Simulation summary

bismite (Bi2O3), at 5 GPa / r²SCAN (remark: without LO-TO splitting) / ω_max(Γ): 551 cm-1
Mg3Y2Zr [#123] / GGA-PBEsol / bulk resistivity at room temperature: 105.7 μΩ·cm
LiNbO3-type MgTiO3 [#161] / rigid-ion Morse (force field) (remark: without LO-TO splitting) / ω_max(Γ): 822 cm-1 [observed: MgTiO3 (R-3): highest zone-centre phonon 714 cm⁻¹ (powder, 293 K, Raman spectroscopy)]
Ti4GaSi [#97] / HSE / DOS within ~0.2 eV of EF: 0.468 states/eV per atom
Be4S3O [Amm2] / HSE / average bond length from S to its 4 closest atoms: 2.078 angstrom
RuCuAl4 [P4/mcc] / HSE (remark: doubtful) / frequency of the lowest Γ-point optical mode (negative values denote imaginary frequencies): 36.59 cm-1
Ti6GaSn2 [P-62m] / DFT-LDA / DOS within ~0.2 eV of EF: 0.827 states/eV per atom
Cu5InF8 [#82] / GGA-PBEsol / frequency of the lowest Γ-point optical mode (negative values denote imaginary frequencies): -83.44 cm-1
GeSi5C2 [P3m1] / MACE-MPA-0 (machine-learned potential) (remark: without LO-TO splitting) / ω_max(Γ): 622 cm-1
ScMoV4 [F-43m] / r²SCAN (remark: without LO-TO splitting) / ω_max(Γ): 308 cm-1
ordered Ba0.75Sr0.25O [#221] / r²SCAN / ω_max(Γ) of the simulation cell: 234.3 cm-1
SrMg5Pd2 [#71] / r²SCAN / formation enthalpy: -0.42 eV per atom
HfZr2S3Se3 [#156] / vdW-DF3-opt2 / formation enthalpy: -1.56 eV per atom
Cd3SeC3 [#187] / r²SCAN / V/N: 16.6 Å³/atom
RbKSb2S4 [C2], +0.8% biaxial strain in the (001) plane / r²SCAN / frequency of the lowest Γ-point optical mode (negative values denote imaginary frequencies): 40.19 cm-1
Ti3InC [#65] / MVS / DOS within ~0.2 eV of EF: 0.531 states/eV per atom